HSE06@PBE run on SrSeO4 (strontium selenate) (space group F-43m, #216) finished: calculated Eg^dir = 4.784 eV
MACE-MPA-0 (machine-learned potential) run on CdHg4S4Te (space group R3m, #160) finished: second-order elastic constant C44 = 12.03 GPa
GGA-PBEsol run on GdAgSSe (space group I41md, #109) finished: a = 5.514 Å, c-axis lattice parameter = 11.95 Å, density ρ = 6.876 g/cc, mean nearest-neighbor separation = 2.664 Å
MACE-MPA-0 (machine-learned potential) run on defect chalcopyrite mercury gallium sulfide, (001) in-plane biaxial strain of +0.5% finished: cell volume per atom = 24.0 A^3/atom; vs experimental value: unstrained HgGa2S4 (I-4): volume = 22.21 Å³/atom (diffraction)